According to GGA-PBEsol, rock-salt ScAs in Fm-3m, cubic (-2.4% biaxial strain in the (001) plane) has a density of 5.239 g/cm³, a mean distance to the nearest neighbour of 2.640 Å, a shortest distance from As to its first shell of neighbours of 2.640 Å, a longest distance from As to its first shell of neighbours of 2.725 Å and a strain normal to the (001) plane of 0.730 %.

According to r²SCAN, rock-salt HfN in Fm-3m has a density of states within about 0.2 eV of the Fermi level of 0.300 states/eV per atom, a mean Fermi velocity of 11.06 10⁵ m/s, a Drude plasma energy (mean over directions) of 9.345 eV and a resistivity times mean free path, ρλ (mean over directions) of 6.581 10⁻¹⁶ Ω m². Measurements on HfN (Fm-3m) find a plasma energy of 8.01 eV (film, 295 K, Drude-Lorentz fit to published optical spectra).

At the GGA-PBEsol level, BaCd3O4 in Pm-3m shows a formation energy of -1.31 eV/atom.

According to PET-OMAD-S (machine-learned potential), ScCu2Si2 (scandium copper silicide) in I4/mmm, tetragonal has an elastic constant C44 of 66.38 GPa, a Poisson's ratio (Hill average) of 0.288, a longitudinal speed of sound in a polycrystal of 6.190 km/s, a transverse speed of sound in a polycrystal of 3.378 km/s and an elastic Debye temperature of 462.5 K.

At the GGA-PBEsol level, Be in P63/mmc, hexagonal (at 1.5 GPa) (remark: without LO-TO splitting) shows a highest zone-center phonon frequency of 708 cm-1.

At the GGA-PBEsol level, the Cu-Rh compound Cu3Rh in Pm-3m, cubic shows a density of 10.15 g/cm³, a mean distance to the nearest neighbour of 2.570 Å, a lattice constant a of 3.634 Å, a mean distance from Rh to its 12 nearest neighbours of 2.570 Å and a mean distance from Cu to its 12 nearest neighbours of 2.570 Å.

At the GGA-PBEsol level, Ga2ScInN4 (gallium scandium indium nitride) in P4mm, tetragonal shows a theoretical band gap of 0.68 eV.

At the HSE level, HfSiTe in P4/nmm shows a theoretical band gap of 0.00 eV.

According to LDA, PbGe in F-43m (on the lattice of SnGe) has a density of states within about 0.2 eV of the Fermi level of 0.085 states/eV per atom.

At the GGA-PBEsol level, NaLiBr2 (sodium lithium bromide) in P4/mmm, tetragonal shows a shear modulus (Hill average) of 14.60 GPa, a Young's modulus (Hill average) of 36.55 GPa, a highest zone-centre vibration of the computed cell of 193.2 cm⁻¹, an energy of mixing from NaBr and LiBr in the Fm-3m structure of 32.49 meV/atom, a Poisson's ratio (Hill average) of 0.252 and a longitudinal speed of sound in a polycrystal of 3.605 km/s.

At the MACE-MPA-0 (machine-learned potential) level, Heusler ZrCu2Al in Fm-3m shows a formation energy of -0.37 eV/atom.

According to GGA-PBEsol, LiPtAl2 in Fm-3m (on the lattice of LiPtGa2) (remark: without LO-TO splitting) has a highest zone-center phonon frequency of 417 cm-1.